First-principles data

O3-ScNaO₂ (R3̄m) / DFT (r2SCAN) / high-frequency dielectric constant ε_∞ (r2SCAN): 3.56
calcium pyroniobate (Cc) / DFT (r2SCAN) / high-frequency dielectric constant ε_∞ (r2SCAN): 4.90
Hf₂KCs₃O₆ (P1̄) / DFT (r2SCAN) / high-frequency dielectric constant ε_∞ (r2SCAN): 3.18
TaNaS₂ (P6̄m2) / DFT (r2SCAN) / high-frequency dielectric constant ε_∞ (r2SCAN): 10.06
CuAu-ordered copper aluminum diselenide / DFT (r2SCAN) / high-frequency dielectric constant ε_∞ (r2SCAN): 6.90 [measured: CuAlSe2 (chalcopyrite, I-42d): electronic permittivity = 6.3 (from refractive index squared)]
VHg₂O₃ (P1̄) / DFT (r2SCAN) / high-frequency dielectric constant ε_∞ (r2SCAN): 8.82
InAlF6 (P312) / DFT (r2SCAN) / high-frequency dielectric constant ε_∞ (r2SCAN): 2.17
gallium monoxide (P6₃/mmc) / DFT (r2SCAN) / high-frequency dielectric constant ε_∞ (r2SCAN): 4.83
Ta₂SrSi₄O₁₄ (Cm) / DFT (r2SCAN) / high-frequency dielectric constant ε_∞ (r2SCAN): 3.06
Be₄ZnSe₅ (I4̄m2) / DFT (r2SCAN) / high-frequency dielectric constant ε_∞ (r2SCAN): 5.73
AlScN₂ (Pna2₁) / DFT (r2SCAN) / high-frequency dielectric constant ε_∞ (r2SCAN): 5.36
V₂BiSbO₈ (C2) / DFT (r2SCAN) / high-frequency dielectric constant ε_∞ (r2SCAN): 4.36
Al₂MgSiN₄ (P2₁) / DFT (r2SCAN) / high-frequency dielectric constant ε_∞ (r2SCAN): 4.17
beryllium tungstate (I4₁/amd) / DFT (r2SCAN) / high-frequency dielectric constant ε_∞ (r2SCAN): 6.21
CdGeTe₂ (P3m1) / DFT (r2SCAN) / high-frequency dielectric constant ε_∞ (r2SCAN): 14.33
WFeSi (F-43m) / DFT (r2SCAN) / high-frequency dielectric constant ε_∞ (r2SCAN): 25.83
silver tetraiodozincate (Fd3̄m) / DFT (r2SCAN) / high-frequency dielectric constant ε_∞ (r2SCAN): 5.47
C40 CrSi2 (P6222) / DFT (r2SCAN) / high-frequency dielectric constant ε_∞ (r2SCAN): 26.78 [measured: electronic permittivity = 30 (optical reflectivity)]
CdSrO₂ (P3m1) / DFT (r2SCAN) / high-frequency dielectric constant ε_∞ (r2SCAN): 4.21
alpha-Al2S3 (P61) / DFT (r2SCAN) / high-frequency dielectric constant ε_∞ (r2SCAN): 4.48
WMoS4 (P-6m2) / DFT (r2SCAN) / high-frequency dielectric constant ε_∞ (r2SCAN): 11.40
YLaO₂Te (I4mm) / DFT (r2SCAN) / high-frequency dielectric constant ε_∞ (r2SCAN): 6.30
Zn₂CdO₃ (Imm2) / DFT (r2SCAN) / high-frequency dielectric constant ε_∞ (r2SCAN): 5.63
TlNaSe (P3m1) / DFT (r2SCAN) / high-frequency dielectric constant ε_∞ (r2SCAN): 6.50
Al₂Si₇C₇N₂ (Pmn2₁) / DFT (r2SCAN) / high-frequency dielectric constant ε_∞ (r2SCAN): 5.98
GaCsTe₂ (C2/c) / DFT (r2SCAN) / high-frequency dielectric constant ε_∞ (r2SCAN): 5.23
InPSe₂S₂ (P1) / DFT (r2SCAN) / high-frequency dielectric constant ε_∞ (r2SCAN): 5.97
Rb2SnTe4 (Pnma) / DFT (r2SCAN) / high-frequency dielectric constant ε_∞ (r2SCAN): 9.05
beryllium silicon nitride (P4̄2c) / DFT (r2SCAN) / high-frequency dielectric constant ε_∞ (r2SCAN): 4.28
ZnB₃As₃Se (R3m) / DFT (r2SCAN) / high-frequency dielectric constant ε_∞ (r2SCAN): 11.19
LaKP₂Se₆ (P2₁/c) / DFT (r2SCAN) / high-frequency dielectric constant ε_∞ (r2SCAN): 6.08
Ag2AlBSe4 (I-4) / DFT (r2SCAN) / high-frequency dielectric constant ε_∞ (r2SCAN): 7.02